{"formula": "magnesium aluminium hydride (MgAl₂H₈)", "sg": "No. 164", "xc": "DFT (LDA)", "mean atomic volume [Å3/atom]": 11.6}
{"formula": "SnSiGeO6", "sg": "P1", "xc": "r²SCAN+rVV10", "calculated bandgap [eV]": 3.66}
{"formula": "Fe₂CoPd₅", "sg": "No. 123", "case": "+1.5% biaxial strain in the (100) plane", "xc": "DFT-PBE", "DOS within ~0.2 eV of EF [states/eV per atom]": 0.659, "spin polarization around the Fermi energy [%]": -53.42, "largest atomic spin magnetic moment [μB]": 3.100}
{"formula": "NiCo₅Pd₂", "sg": "No. 156", "xc": "DFT (LDA)", "magnetic moment per atom [μB per atom]": 1.11}
{"formula": "TiNbRu4Al2", "sg": "R-3m", "case": "-0.5% biaxial strain in the (0001) plane", "xc": "DFT-r2SCAN", "εzz (z normal to the (0001) plane) [%]": 0.435}
{"formula": "LaScTa₂O₈", "sg": "No. 8", "xc": "SevenNet-0 (machine-learned potential)", "mean atomic volume [Å3/atom]": 13.9}
{"formula": "GeSc2Te4", "sg": "I-4m2", "xc": "DFT-PBE", "mean atomic volume [Å3/atom]": 29.2}
{"formula": "GeSc₂Se₂Te₂", "sg": "No. 44", "case": "at 3 GPa", "xc": "DFT-r2SCAN", "calculated bandgap [eV]": 0.18}
{"formula": "PbGeSTe", "sg": "No. 25", "case": "on the lattice of PbSnSTe", "xc": "DFT-PBEsol", "mean nearest-neighbor separation [Å]": 2.814, "average distance from the Ge site to its 6 nearest neighbors [Å]": 3.088}
{"formula": "AlB₃N₃Sb", "sg": "No. 25", "xc": "PBE+D3(BJ)", "remark": "without LO-TO splitting", "highest phonon wavenumber at q = 0 (without LO–TO splitting) [cm-1]": 1447}
{"formula": "Ruddlesden–Popper La₂Ag₂Ti₃O₁₀", "case": "at 7.5 GPa", "experimental value": "La2Ag2Ti3O10 (I4/mmm) at ambient pressure: volume = 12.43 Å³/atom (diffraction)", "xc": "DFT (LDA)", "mean atomic volume [Å3/atom]": 11.3}
{"formula": "Ba₃ZrTi₂O₉", "sg": "No. 99", "xc": "DFT-r2SCAN", "remark": "doubtful", "harmonic mean of the directional hole effective masses [m₀]": 1.338}
{"formula": "ordered Ta₀.₂₅Nb₀.₇₅Co₃", "sg": "No. 25", "case": "-2.4% uniaxial strain along [010]", "xc": "DFT-PBEsol", "mean atomic volume [Å3/atom]": 11.5}
{"formula": "MgTe", "sg": "Fm-3m", "case": "-2% uniaxial strain along [111]", "experimental value": "unstrained MgTe (P63mc): volume = 32.42 Å³/atom (diffraction)", "xc": "PBE+D3(BJ)", "mean atomic volume [Å3/atom]": 25.1}
{"formula": "beta-nickel diarsenide", "case": "+3.6% uniaxial strain along [010]", "experimental value": "unstrained NiAs2 (Pnnm): volume = 16.29 Å³/atom (diffraction)", "xc": "DFT-r2SCAN", "mean atomic volume [Å3/atom]": 16.6}
{"formula": "ordered In₀.₂₅Ga₀.₇₅Se₀.₇₅S₀.₂₅", "sg": "No. 156", "case": "-1% biaxial strain in the (0001) plane", "xc": "r²SCAN+rVV10", "mean atomic volume [Å3/atom]": 24.6}
{"formula": "SiO2", "sg": "Ima2", "case": "-1% uniaxial strain along [100]", "experimental value": "unstrained SiO2 (P3121): volume = 12.62 Å³/atom (diffraction)", "xc": "PET-OMAD-S (machine-learned potential)", "mean atomic volume [Å3/atom]": 18.2}
{"formula": "MgPbSSe", "sg": "No. 160", "case": "-0.8% biaxial strain in the (11-20) plane", "xc": "DFT (LDA)", "mean atomic volume [Å3/atom]": 22.5}
{"formula": "Mn2AsCl", "sg": "P4mm", "case": "+1.5% shear strain between [110] and [001]", "xc": "rev-vdW-DF2", "magnetic moment per atom [μB per atom]": 0.00}
{"formula": "wurtzite InN", "sg": "P63mc", "case": "-1.5% uniaxial strain along [0001]", "experimental value": "unstrained InN (P63mc): volume = 15.39 Å³/atom (diffraction)", "xc": "vdW-DF-cx", "mean atomic volume [Å3/atom]": 16.0}
{"formula": "ordered In₀.₅GaAl₀.₅S₃", "sg": "No. 8", "xc": "DFT-r2SCAN", "calculated minimum vertical band gap [eV]": 1.800}
{"formula": "WCoNi₂Si₈", "sg": "No. 99", "xc": "PET-OMat-S (machine-learned potential)", "lowest q = 0 optical phonon frequency ν_opt (minus sign if imaginary) [cm-1]": 94.44}
{"formula": "PdPt₃Ge₂Si₂", "sg": "No. 6", "xc": "revPBE", "mean atomic volume [Å3/atom]": 16.5}
{"formula": "ordered AlAs₀.₅Sb₀.₅", "sg": "No. 156", "case": "-1% biaxial strain in the (0001) plane", "xc": "DFT-r2SCAN", "lattice constant a [Å]": 4.137, "cell length c [Å]": 20.79, "density ρ [g/cc]": 4.053, "mean nearest-neighbor separation [Å]": 2.520, "d_min(Sb–first shell) [Å]": 2.596, "longest Sb–neighbour distance in the first coordination sphere [Å]": 2.669}
{"formula": "Si₂CGe", "sg": "No. 160", "xc": "PET-MAD-S 1.6 (machine-learned potential)", "enthalpy of formation [eV/atom]": 0.33}
{"formula": "ordered Hf₀.₇₅Zr₀.₂₅SSe", "sg": "No. 156", "case": "+1.6% biaxial strain in the (0001) plane", "xc": "DFT-PBE", "electron effective mass m* [m₀]": 0.59}
{"formula": "Ba₃Zr₂SnO₉", "sg": "No. 164", "xc": "SevenNet-l3i5 (machine-learned potential)", "enthalpy of formation [eV/atom]": -2.90}
{"formula": "NaAgClI", "sg": "R3m", "case": "at 2 GPa", "xc": "PET-OMAD-S (machine-learned potential)", "mean atomic volume [Å3/atom]": 24.0}
{"formula": "ordered Sc₀.₅In₀.₅N", "sg": "No. 166", "case": "+1.5% uniaxial strain along [0001]", "xc": "PBEsol0", "calculated bandgap [eV]": 3.54}
{"formula": "BeCd3O4", "sg": "I-42m", "xc": "WC", "remark": "doubtful", "harmonic mean of the directional hole effective masses [m₀]": 1.508}
{"formula": "ordered Sn₀.₅Ge₀.₅Bi₂Te₄", "case": "sheet", "xc": "DFT-PBE", "mean nearest-neighbor separation [Å]": 3.066, "separation of the outermost nuclei along the surface normal [Å]": 11.20, "lattice constant a [Å]": 4.408, "b-axis length [Å]": 7.650, "average distance from the Bi site to its 6 nearest neighbors [Å]": 3.185}
{"formula": "HfWO₅", "sg": "No. 107", "case": "on the lattice of TiWO5", "xc": "DFT-PBEsol", "mean nearest-neighbor separation [Å]": 1.816, "average distance from the Hf site to its 5 nearest neighbors [Å]": 1.927}